DFT results

- wurtzite zinc(II) selenide: rSCAN formation energy -0.85 eV/atom; vs observed: ZnSe (F-43m): formation enthalpy -163 kJ/mol
- Cu2PdH2 [I4/mmm, #139]: PET-MAD-S 1.6 (machine-learned potential) formation energy 0.06 eV/atom
- CaTl3 [Pm-3m, #221]: DFT-LDA formation energy -0.33 eV/atom
- MgGeN2 (magnesium germanium nitride) [R-3m, #166]: SCAN (remark: doubtful: it includes the strain energy of another functional's geometry) formation energy -0.49 eV/atom
- AuPdIn [F-43m]: PET-MAD-S 1.6 (machine-learned potential) formation energy -0.16 eV/atom
- BP (boron phosphide) [P-6m2, #187]: r2SCAN meta-GGA formation energy 0.99 eV/atom; vs observed: BP (cubic, F-43m): formation enthalpy -27.6 kcal/mol (298 K)
- LaRh2B2C [I4/mmm]: r2SCAN meta-GGA formation energy -0.69 eV/atom
- C49 titanium disilicide [Cmcm, #63]: PET-OMAD-S (machine-learned potential) formation energy -0.67 eV/atom; vs observed: TiSi2 (Fddd): formation enthalpy -0.62 eV/atom (298 K)
- NbTiCN [P3m1, #156]: DFT (PBEsol) formation energy -0.84 eV/atom
- NbMo [P4/nmm], 4 + 4 superlattice: DFT (PBEsol) formation energy -0.05 eV/atom
- TiCu [Pnma, #62]: PET-OMAD-S (machine-learned potential) formation energy -0.07 eV/atom; vs observed: TiCu (P4/nmm): formation enthalpy -22.2 kJ/mol, or -0.115 eV/atom (powder, calorimetry)
- HfGa2 [P6/mmm, #191]: PW91 formation energy -0.26 eV/atom